Computed values

According to DFT-LDA, InTi (P-6m2) has a magnetic moment per atom of 0.00 μ_B/atom. According to Stillinger-Weber (force field), Cd5S7SeZn3 (R3m) has a minimum optical phonon frequency ω_min at the Γ point (imaginary modes negative) of 32.03 1/cm. According to PET-OMat-S+D3(BJ) (machine-learned potential), Se (P3121) ((0001) biaxial strain, ε = +2%) has an average volume per atom of 26.0 Å3/atom. When unstrained Se (P3221) is measured, the volume is 27.10 Å³/atom (diffraction). At the PET-OMat-S+D3(BJ) (machine-learned potential) level, BiBr3 (P-3) shows a formation enthalpy of -1.01 eV/atom. As measured, BiBr3 (P21/c) has a formation enthalpy of -66 kcal/mol, or -0.716 eV/atom (298 K). According to GGA-PBEsol, GaInPSb (P3m1) (at p = 6 GPa) has a cell length a of 4.100 angstrom, a unit cell dimension c of 6.772 angstrom, a D_calc of 5.681 g/cm3, a mean NN distance of 2.415 angstrom, a shortest In–neighbor distance in the first coordination shell of 2.499 angstrom and a distance from indium to the furthest atom in its first coordination sphere of 2.730 angstrom. At the GGA-PBEsol level, O6Si2Ti (C2) (uniaxial [010] strain of +0.8%) shows a hole effective mass mh* harmonically averaged over directions of 2.696 m0. According to PET-MAD-S 1.6 (machine-learned potential), Mg2Cd2HgTe5 (R3m) has a minimum optical phonon frequency ω_min at the Γ point (imaginary modes negative) of 14.77 1/cm. According to rev-vdW-DF2, C2LiNa (C2/c) has a calculated band gap of 3.59 eV. According to HSE, In8P3As5 (Pm) (Pm order with 42% unlike pairs) has a calculated band gap of 0.72 eV. At the PET-MAD-S 1.6 (machine-learned potential) level, CsKNO8I (I-4m2) (+2.4% uniaxial strain along [110]) shows an average volume per atom of 18.5 Å3/atom. According to GGA-PBE, ClLuO3Ti (C2/m) ((010) biaxial strain, ε = -0.8%) has a strain-induced change in total energy of 1.081 meV/atom and an average of the two in-plane principal stresses (tension taken as positive) of -1.284 GPa. At the GGA-PBEsol level, MoSi3C4 (P3m1) shows an average volume per atom of 10.9 Å3/atom.